DFT results

We ran B1WC on tetragonal MgAg2GeSe4 in I-4, No. 82 (+0.8% [100] uniaxial strain) and found that its computed bandgap is 1.51 eV.
We ran TASK on orthorhombic ordered Sc0.5Al0.5N in Pmmn, No. 59 (+3% [100] uniaxial strain) and found that its computed bandgap is 1.70 eV.
We ran HSE06 hybrid DFT on Ga3Al5As4P4 in R3m and found that its computed bandgap is 1.72 eV.
We ran r2SCAN+D3(BJ)-ATM+SOC on rhombohedral ordered Cd0.5Zn0.5Se0.25Te0.75 in R3m, No. 160 and found that its computed bandgap is 0.69 eV.
When In5GaS8 in I-4 (at 4 GPa) is calculated with HISS, the computed bandgap is 0.00 eV.
We ran HSE06 hybrid DFT on tetragonal K2TlInCl8 in I-4, No. 82 and found that its computed bandgap is 3.98 eV.
When Cs2KCuF6 in Fm-3m (-0.8% biaxial strain in the (111) plane) is calculated with r2SCAN meta-GGA, the computed bandgap is 2.15 eV.
We ran DD-RSH-CAM on rhombohedral sodium gallate in R-3m, No. 166 and found that its computed bandgap is 6.93 eV.
We ran HSE06+D3(BJ) on TiBr3 in R-3 and found that its computed bandgap is 2.33 eV.
When orthorhombic Cd2HgS2Se in Imm2, No. 44 is calculated with HSE06 hybrid DFT, the computed bandgap is 1.21 eV.
We ran r2SCAN meta-GGA on rhombohedral HfSi5C6 in R3, No. 146 and found that its computed bandgap is 1.66 eV.
We ran HSE06 hybrid DFT on monoclinic AlBP2 in Cm, No. 8 and found that its computed bandgap is 1.33 eV.
When monoclinic ordered La3N2Se0.5S0.5 in C2/m, No. 12 is calculated with DFT-LDA, the computed bandgap is 0.00 eV.
When tetragonal Rb2NaAsBr2Cl4 in I4/mmm, No. 139 is calculated with r2SCAN meta-GGA, the computed bandgap is 3.10 eV.
We ran r2SCAN+rVV10 on orthorhombic ordered Ba0.5Sr0.5Al2S2Se2 in C222, No. 21 and found that its computed bandgap is 3.73 eV.
We ran r2SCAN+D3(BJ) on GaAlInB2N5 in Cm (-2.4% biaxial strain in the (001) plane) and found that its computed bandgap is 2.32 eV.
When tetragonal MgZnGeSe4 in I-4, No. 82 (with the lattice vectors of ZnCdGeSe4) is calculated with r2SCAN meta-GGA, the computed bandgap is 2.33 eV.
We ran r2SCAN meta-GGA on monoclinic RbSnInBr4Cl2 in C2, No. 5 ((001) plane strained biaxially by -1.6%) and found that its computed bandgap is 2.47 eV.
We ran r2SCAN meta-GGA on rhombohedral ordered Mg0.2Zn0.8Se0.4Te0.6 in R3m, No. 160 and found that its computed bandgap is 1.25 eV.
When trigonal In5GaP5As in P3m1, No. 156 (biaxially strained by +2% in the (11-20) plane, cell otherwise fixed) is calculated with PBEsol0, the computed bandgap is 1.24 eV.
When tetragonal silicon phosphide in I4mm, No. 107 (with the lattice vectors of GeP) is calculated with HSE06 hybrid DFT, the computed bandgap is 0.00 eV. As measured, unstrained SiP (Cmc21) has a band gap of 1.71 eV.
We ran N12-SX on orthorhombic ordered Sc0.75Ga0.25N in Cmmm, No. 65 ((010) plane strained biaxially by -0.5%) and found that its computed bandgap is 1.57 eV.
We ran HISS on monoclinic Cu2MnSiS3Te in Cm, No. 8 (remark: not the ground state) and found that its computed bandgap is 2.53 eV.
We ran GW (G0W0@r2SCAN) on GaBP2 in R3m (+3% biaxial strain in the (0001) plane, other dimensions held) and found that its computed bandgap is 1.60 eV.
When tetragonal AgIn3As2Te2 in P-4m2, No. 115 is calculated with B3PW91, the computed bandgap is 0.60 eV.
We ran DFT-LDA on orthorhombic GaAlTe3 in Cmc21, No. 36 and found that its computed bandgap is 0.56 eV.
We ran HSE06 hybrid DFT on SnTe in Pnma (at 2 GPa) (remark: doubtful) and found that its computed bandgap is 0.24 eV. Measurements on SnTe (rock salt) at ambient pressure find a band gap of 0.18 eV (300 K, direct).
We ran WC on Ti4RhAu3 in I4/mmm and found that its computed bandgap is 0.00 eV.
When tetragonal HgSn4SeTe4 in I4mm, No. 107 is calculated with HISS, the computed bandgap is 0.00 eV.
We ran LDA (VWN) on tetragonal K2HgSnSe4 in I-42m, No. 121 (remark: doubtful: the result may owe much to the strain of another method's geometry) and found that its computed bandgap is 1.35 eV. In experiments on K2HgSnSe4 (tetragonal), the band gap is 2.01 eV.
When Cs3OI in Pm-3m is calculated with LC-ωPBE, the computed bandgap is 6.56 eV.
When Cd2YBiO6 in R3 is calculated with M05-2X, the computed bandgap is 5.88 eV.